Computed values

Compound, Symmetry, Case, Theory, Volume [Å³/atom], expt.
C4H8N10O8, P-1, at 1.5 GPa, r2SCAN+D3(BJ), 8.9, "C4H8N10O8 (P-1) at ambient pressure: volume 9.79 Å³/atom (296 K, diffraction)"
Al2TiN3, Cmmm, -, HSE06, 8.7, -